Formula & Space group & Case & measured & Method & Remark & Result \\
\hline
hexagonal Sc$_{2}$MgN & P6$_{3}$/mmc, hexagonal & - & - & r2SCAN & - & site magnetic moment (max.) 0.19 Bohr magnetons; J$_{s}$ 0.00 T; abs((N_↑ − N_↓)/(N_↑ + N_↓)) at E$_{F}$ 0.00 %; energy advantage of parallel spin alignment over the best alternative arrangement -5 meV per magnetic atom \\
Nb2WMo & Fm-3m & - & - & r2SCAN & - & calculated bandgap energy 0.00 eV \\
monoclinic holmium orthotantalate & P2/c, monoclinic & (010) slab & - & r²SCAN+rVV10 & 4f levels left out & CBM depth below vacuum (semi-local functional) 3.45 eV; depth of the valence band maximum below the vacuum level in semilocal DFT 8.02 eV \\
K3BiO3 & I-43m & - & - & r2SCAN & - & total magnetic moment per atom 0.00 Bohr magnetons per atom \\
Sc5S7 & C2/m & - & - & r2SCAN & - & formation energy per atom -2.16 eV atom⁻¹ \\
monoclinic Sr$_{2}$PdTl$_{3}$ & Cm, monoclinic & - & - & r2SCAN & - & compression modulus 43 GPa \\
hexagonal Hf$_{3}$SnN$_{2}$ & P6$_{3}$/mmc, hexagonal & (10$\bar{1}$0) slab & - & r2SCAN & on (10−10), next to Hf & r2SCAN dissociative adsorption energy of N$_{2}$ (adjacent fragments) -1.31 eV \\
defect chalcopyrite zinc indium telluride & - & - & band gap = 1.4 eV (roughly, a direct gap, at an unstated temperature, by optical absorption) & HSE06 & - & calculated bandgap energy 1.73 eV \\
orthorhombic AgMgF$_{3}$ & Pnma, orthorhombic & - & - & r²SCAN+rVV10 & - & mass per unit volume 5.38 g/cm^3; ΔE vs. competing phases -12 meV atom⁻¹; crystal binding energy relative to isolated atoms 4.33 eV atom⁻¹ \\
Bi2Ga4S9 & P21/m & (101) surface & - & r²SCAN+rVV10 & about 1.6 eV more on a face of like energy & CBM depth below vacuum (semi-local functional) 3.44 eV; depth of the valence band maximum below the vacuum level in semilocal DFT 5.09 eV \\
alpha-trilithium hexahydroaluminate & - & - & - & r2SCAN & - & total magnetic moment per atom 0.00 Bohr magnetons per atom \\
tetragonal CuCd$_{2}$GaS$_{4}$ & I$\bar{4}$, tetragonal & - & - & HSE06 & - & calculated lowest direct bandgap 1.83 eV; calculated band gap including spin-orbit coupling 1.82 eV \\